{"formula": "HgMg₂SeTe₂", "sg": "Imm2", "xc": "PBE", "calculated smallest direct gap [eV]": 1.085}
{"formula": "W₂MoS₃Se₃", "sg": "Cm", "xc": "PET-OMAD-S+D3(BJ) (machine-learned potential)", "bulk modulus [GPa]": 74}
{"formula": "ZrNb₂CN₂", "sg": "I4/mmm", "xc": "PBEsol", "volume [Å³/atom]": 11.2}
{"formula": "PdNb₂S₆", "case": "neutral Nb monovacancy in a sheet, 27-atom supercell, referenced to the pure elements", "xc": "r2SCAN", "formation energy [eV]": 6.45}
{"formula": "cubic magnesium silicide", "case": "Ag at the Mg position, substituted fraction x = 1/32", "xc": "PBE", "remark": "doubtful: it includes the strain energy of another functional's geometry", "substitution energy [eV]": 0.54}
{"formula": "CdZn₂O₃", "sg": "P6₃mc", "case": "neutral Zn monovacancy (site 2 of 2), 36-site supercell", "xc": "PBEsol", "remark": "doubtful: the moment doesn't fit the electron count, so bands are partly filled on this k-mesh", "net spin moment of the cell [μB]": 1.17, "largest spin moment on one atom [μB]": 0.205}
{"formula": "GeAs", "sg": "I4mm", "case": "(100) surface, 9.3 Å film", "xc": "r2SCAN", "remark": "doubtful: it includes the strain energy of another functional's geometry", "surface energy [J/m2]": 0.61}
{"formula": "HfSnS₂Se₂", "sg": "Cm", "xc": "PBEsol", "remark": "doubtful", "shear modulus (Hill average) [GPa]": 21.45, "Young's modulus (Hill average) [GPa]": 53.97, "Poisson's ratio (Hill average)": 0.258}
{"formula": "In₃GaSb₄", "sg": "Cm", "case": "(010) face, film thickness 9.3 Å", "xc": "PBE", "electron affinity [eV]": 3.91}
{"formula": "Ga₆Te₂SSe₃", "case": "atomically thin sheet", "xc": "PBEsol+SOC", "remark": "doubtful", "electron affinity [eV]": 3.77}
{"formula": "CdZnS2", "sg": "R3m", "case": "(11-20) surface, 6.0 Å film", "xc": "HSE06@PBE", "calculated smallest direct gap [eV]": 2.973}
{"formula": "Si (silicon)", "case": "film with its surfaces parallel to the (001) planes, slab thickness of about 10 Å", "xc": "r2SCAN", "work function [eV]": 4.34}
{"formula": "MgSnN₂ (magnesium tin nitride)", "sg": "P6̄m2", "case": "O at the N position (next to 3 Mg and 2 Sn), substituted fraction x = 1/16", "xc": "PBE", "substitution energy [eV]": -3.79}
{"formula": "TiPdGe", "sg": "P6̄2m", "case": "(101̄0) face, film thickness 15.4 Å", "xc": "PET-MAD-S 1.6 (machine-learned potential)", "surface energy [J/m2]": 1.93}
{"formula": "ZrTiO₄ (zirconium titanate)", "sg": "Pmma", "case": "(100) face, film thickness 7.8 Å", "xc": "PBEsol", "calculated band gap [eV]": 2.44, "experimental value": "bulk ZrTiO4 (alloy, Pbcn): band gap 3.65 eV (diffuse reflectance at room temperature)"}
{"formula": "Ti₂Pt₂GeSi", "sg": "R3m", "case": "(112̄0) face, film thickness 10.4 Å", "xc": "PBEsol", "electron affinity [eV]": 4.18}
{"formula": "YSc₄N₅", "sg": "C2/m", "case": "(100) face, film thickness 9.3 Å", "xc": "PBE", "remark": "doubtful: it includes the strain energy of another functional's geometry", "surface energy [J/m2]": 2.89}
{"formula": "beta-InSe", "sg": "P63/mmc", "case": "neutral In vacancy, 32-atom cell, In-rich", "xc": "PBE+D3", "remark": "doubtful: it includes the strain energy of another functional's geometry", "formation energy [eV]": 2.53}
{"formula": "Zn2SSe", "sg": "R3m", "xc": "PBE", "calculated widest gap near the Fermi level [eV]": 1.496, "calculated gap between filled and empty levels [eV]": 1.496}
{"formula": "CaCuP", "sg": "P63/mmc", "case": "Mg substituting for Cu, 1 in 8", "xc": "optB88-vdW", "remark": "doubtful: it includes the strain energy of another functional's geometry", "substitution energy [eV]": 0.97}
{"formula": "MoReS₄", "sg": "Pm", "case": "atomically thin sheet, layer number N = 1", "xc": "PBE", "remark": "doubtful: the k-mesh, or the interpolation on it, may be too coarse", "density of states within about 0.2 eV of the Fermi level [states/eV per atom]": 0.521}
{"formula": "SnGeTe₂", "sg": "R3m", "case": "(112̄0) face, film thickness 4.3 Å", "xc": "PBEsol", "electron affinity [eV]": 3.94}
{"formula": "Si₂N₂O (disilicon dinitride oxide)", "sg": "Cmc2₁", "case": "(010) face, film thickness 8.3 Å", "xc": "PBE", "surface energy [J/m2]": 2.02}
{"formula": "PdNiGeSi", "sg": "Pmc21", "xc": "PET-OMat-S (machine-learned potential)", "remark": "without LO-TO splitting", "highest zone-center phonon frequency [cm-1]": 346}
{"formula": "InGaO₂", "sg": "P3m1", "case": "atomically thin sheet, layer number N = 1", "xc": "PBE+D3(BJ)", "remark": "doubtful", "cleavage energy [J/m2]": 0.30}
{"formula": "CdHgSTe", "sg": "R3m", "case": "Ag at the Cd position, substituted fraction x = 1/7", "xc": "MACE-MPA-0 (machine-learned potential)", "substitution energy [eV]": 0.97}
{"formula": "AuCu₃O₂", "sg": "R3̄m", "case": "(0001) face, film thickness 8.7 Å", "xc": "WC", "remark": "doubtful: it includes the strain energy of another functional's geometry", "surface energy [J/m2]": 0.70}
{"formula": "VN (vanadium nitride)", "sg": "P6₃mc", "case": "(112̄0) face, film thickness 5.9 Å", "xc": "BLYP", "density of states within about 0.2 eV of the Fermi level [states/eV per atom]": 0.702}
{"formula": "YSc2InN4", "sg": "I-4m2", "case": "neutral Y vacancy, 32-atom cell", "xc": "PBE", "remark": "doubtful: the moment doesn't fit the electron count, so bands are partly filled on this k-mesh", "net spin moment of the cell [μB]": 1.161, "largest spin moment on one atom [μB]": 0.106}
{"formula": "LaZnSbO", "sg": "P4/nmm", "case": "(100) face, film thickness 8.4 Å", "xc": "r2SCAN", "electron affinity [eV]": 2.31}
{"formula": "ZrO₂ (zirconia)", "sg": "Ccce", "case": "at a (110) biaxial strain of +1.5%", "xc": "LDA", "calculated widest gap near the Fermi level [eV]": 3.977, "calculated gap between filled and empty levels [eV]": 3.977, "experimental value": "unstrained ZrO2 (phase not stated): band gap 5.8 eV"}
{"formula": "KBBF (KBe₂BO₃F₂)", "case": "Ge at the B position, substituted fraction x = 1/4", "xc": "PBE", "net spin moment of the cell [μB]": 1}